r2SCAN run on Cu7Sb2Te2 (space group P4mm, No. 99) finished: density = 8.05 g/cm³, energy above competing phases = 44 meV/atom, cohesive energy = 3.35 eV/atom, states at Fermi level = 0.31 per eV per atom
HSE06 run on Zn2ZrON2 (space group P63mc, No. 186) finished: computed least direct gap = 2.75 eV, computed band gap with spin-orbit coupling = 2.73 eV, density = 6.04 g/cm³, energy above competing phases = 58 meV/atom
BEEF-vdW run on Pt4Sn5 (space group P63/mmc) finished: formation energy = -0.47 eV/atom
r2SCAN run on MnCu5Sn2 (space group Amm2, No. 38) finished: density = 8.72 g/cm³, energy above competing phases = 57 meV/atom, cohesive energy = 3.63 eV/atom, states at Fermi level = 0.28 per eV per atom
r2SCAN+U run on Y4V3SiO16 (space group C222) finished: bulk modulus = 140 GPa
r2SCAN run on NaLiRh5CuAu4In20 (space group Cm), (100) surface (remark: on the NaCuAuIn2 side of (100), C next to Cu and Na, O to In and Na) finished: barrier to splitting adsorbed CO2 in r2SCAN = 1.48 eV, barrier to splitting gaseous CO2 in r2SCAN = 0.62 eV, transition-state energy for splitting CO2 in r2SCAN = 0.62 eV
r2SCAN run on Cs2Zn2BeTe4 (space group Ibam, No. 72) finished: density = 5.04 g/cm³, energy above competing phases = 8 meV/atom, cohesive energy = 2.74 eV/atom
r2SCAN+rVV10 run on CsNaTa26Bi4 (space group P4mm, No. 99) finished: volume = 20.5 Å³/atom
r2SCAN run on RuNbO4 (space group P21/c, No. 14), (111) surface finished: surface energy = 1.27 J/m2
r2SCAN run on NdPtSn (space group P-62m, No. 189) finished: formation energy = -1.14 eV/atom
r2SCAN run on PbIn6Hf(BO3)8 (space group R-3, No. 148), (01-15) surface finished: surface energy = 0.98 J/m2
r2SCAN+U run on CaMnO3 (space group Pnma, No. 62) finished: bulk modulus = 194 GPa [observed: bulk modulus 154.4 GPa (orthorhombic perovskite, powder, energy-dispersive XRD under pressure)]
r2SCAN+rVV10 run on RbKCa4Cl10 (space group C2/m) finished: magnetic moment = 0.00 μB/atom
an optimally tuned hybrid (PBE-based, with a spin-orbit correction) run on LiSr3CdAsS3 (space group R3m, No. 160) finished: computed excess of the least direct gap over the band gap, by the optimally tuned hybrid = 0.19 eV
HSE06 run on CaTa2O6 (space group Pnma), carriers: electrons finished: electron mass in HSE06, in the lightest direction = 0.89 mₑ, electron mass in HSE06, in the heaviest direction = 6.87 mₑ, assured density-of-states mass of the electrons in HSE06 = 2.02 mₑ, complexity factor of the electrons in HSE06 = 1.4, assured complexity factor of the electrons in HSE06 = 1.4, least vertical distance from the electrons' band to the next, near its edge, in HSE06 = 0.10 eV
r2SCAN run on GaTiO3F (space group P42/m, No. 84) finished: shear modulus = 80 GPa, Young's modulus = 207 GPa
r2SCAN run on RbIn3Ga2O8 (space group R-3m) finished: volume = 12.6 Å³/atom
r2SCAN run on PbSm2ZrO7 (space group P2/c) finished: volume = 14.0 Å³/atom
r2SCAN+U+rVV10 run on CuGa3O5 (space group C2/m, No. 12) finished: computed band gap = 1.18 eV
r2SCAN+rVV10 run on BeHPO4·H2O (space group P1, No. 1) finished: formation energy = -1.96 eV/atom
r2SCAN+rVV10 run on LiNiIn2 (space group Fm-3m, No. 225), (111) surface, ISPIN = 1 finished: surface energy = 1.05 J/m2
PBEsol run on Nd2TbTaN4 (space group C2/c, No. 15) finished: shear modulus = 122 GPa, Young's modulus = 300 GPa
r2SCAN run on zinc blende GeSi, (111) surface (remark: may be polar) finished: surface energy = 1.59 J/m2
r2SCAN run on Ti10Si5Te2 (space group Ccce, No. 68) finished: largest atomic moment = 0.28 μB, magnetisation = 0.00 T, size of the spin polarisation at Fermi level = 0.00 %, lead of parallel spins over the best other order = -4 meV per magnetic atom